DFT results

tetragonal GaAl$_{4}$As$_{4}$Sb (I-4m2, tetragonal), (100)-oriented surface, 6.1 Å thin film by HSE06 → calculated lowest direct bandgap 0.950 eV
trigonal LaYCu$_{2}$O$_{4}$ (P-3m1, trigonal), (11-20)-oriented surface, 7.3 Å thin film by HSE06 → calculated lowest direct bandgap 3.483 eV
tetragonal MgHg$_{4}$STe$_{4}$ (I-4m2, tetragonal), (100)-oriented surface, 9.1 Å thin film by HSE06 → calculated lowest direct bandgap 1.273 eV
monoclinic Mo$_{2}$SeTe$_{3}$ (Cm, monoclinic) by v2-sregTM → calculated lowest direct bandgap 1.051 eV
monoclinic AgAuCl$_{4}$ (C2/c, monoclinic), 2D slab, 1-layer slab by rVV10 → calculated lowest direct bandgap 0.815 eV
monoclinic TaMoSe$_{4}$ (Cm, monoclinic), 2D slab, 1-layer slab by HSE06+D3(BJ) → calculated lowest direct bandgap 0.597 eV
rhombohedral SiC (R3m, rhombohedral) by LDA → calculated lowest direct bandgap 2.566 eV [lab value: SiC (cubic, F-43m): smallest direct gap = 6.0 eV (300 K)]
Na2TiO3, (001) film, about 8 Å thick, with Ag for the outermost Na by PBEsol → calculated lowest direct bandgap 2.475 eV
tetragonal Sc$_{3}$BC$_{3}$ (P4/mmm, tetragonal), (110)-oriented surface, 4.7 Å thin film by r2SCAN+rVV10 (remark: doubtful: the gap is so narrow that the bands may be crossed or inverted) → calculated lowest direct bandgap 0.083 eV
trigonal P (P-3m1, trigonal), 2D slab, 1-layer slab by HSEsol → calculated lowest direct bandgap 2.964 eV [lab value: P (Cmce): optical gap = 0.83 eV (nanostructure, 3 layers, 77 K, polarised reflectance)]
hexagonal LiSrP (P6$_{3}$/mmc, hexagonal), (11-20)-oriented surface, 8.7 Å thin film by GW (G0W0 from r2SCAN) → calculated lowest direct bandgap 2.064 eV
PbHfO3 (C2/m), (110) surface, 3.7 Å film by HSE06 → calculated lowest direct bandgap 4.567 eV [lab value: bulk PbHfO3 (perovskite, Pbam): band gap = 3.4 eV (optical measurement)]
monoclinic SrGeSe$_{3}$ (C2/m, monoclinic), (001)-oriented surface, 9.4 Å thin film by HSE06 → calculated lowest direct bandgap 2.665 eV
NaLi2LaP2 (P-3m1), (11-20) surface, 4.3 Å film by HSE12 → calculated lowest direct bandgap 2.189 eV
monoclinic CaBiS$_{2}$Br (C2/m, monoclinic) by PBEsol → calculated lowest direct bandgap 2.178 eV
Mg2HgZnSe4 (I-42m), (100) surface, 5.9 Å film by HSE06 → calculated lowest direct bandgap 1.489 eV
TlCO2H, thin (001)-oriented layer, around 9 angstroms thick, outermost oxygen swapped out for selenium by HISS → calculated lowest direct bandgap 3.258 eV
orthorhombic Rb$_{2}$PdCl$_{3}$I (Amm2, orthorhombic), (110)-oriented surface, 4.1 Å thin film by HSE06 → calculated lowest direct bandgap 3.216 eV
monoclinic Pb4SSeTe2 (Cm, no. 8), (010) slab, d_slab = 6.6 Å by HSE06 → calculated lowest direct bandgap 1.107 eV
monoclinic InAl$_{3}$AsSb$_{3}$ (Cm, monoclinic), (010)-oriented surface, 10.8 Å thin film by PBEsol → calculated lowest direct bandgap 0.866 eV
BaSrMgAs2 (Cmc21) by r²SCAN → calculated lowest direct bandgap 1.497 eV
hexagonal CaCdPH (P6$_{3}$mc, hexagonal), (11-20)-oriented surface, 10.5 Å thin film by PBEsol → calculated lowest direct bandgap 1.321 eV
TiSi2C3 (P3m1) by sX-LDA → calculated lowest direct bandgap 1.821 eV, direction-averaged hole mass m$_{h}$ (harmonic mean) 0.634 m_0
Ag2HgSiS3Te (Cm) by vdW-DF3-opt1 → calculated lowest direct bandgap 0.383 eV
rhombohedral InGa$_{3}$PAs$_{3}$ (R3m, rhombohedral), (11-20)-oriented surface, 6.1 Å thin film by r²SCAN → calculated lowest direct bandgap 0.863 eV
orthorhombic SrAu$_{2}$SiSe$_{4}$ (I222, orthorhombic), (100)-oriented surface, 6.6 Å thin film by HISS → calculated lowest direct bandgap 3.638 eV
trigonal Th$_{2}$N$_{2}$S (P-3m1, trigonal) by HISS+SOC → calculated lowest direct bandgap 2.958 eV
K2SCl4Br2 (I4/m), (101) surface, 22.7 Å film by PBEsol+D3(BJ) → calculated lowest direct bandgap 1.957 eV
LiScF4 (I41/a), (001) surface, 7.5 Å film by HSE12s → calculated lowest direct bandgap 9.252 eV
rhombohedral CdAlAsSe (R3m, rhombohedral), (11-20)-oriented surface, 6.2 Å thin film by HSE06 → calculated lowest direct bandgap 1.808 eV
rhombohedral KScSeTe (R3m, rhombohedral) by HSE03 → calculated lowest direct bandgap 2.195 eV, direction-averaged hole mass m$_{h}$ (harmonic mean) 0.347 m_0
Rb2TeSe2 (Cmc21), (110) surface, 6.3 Å film by HSE06 → calculated lowest direct bandgap 2.385 eV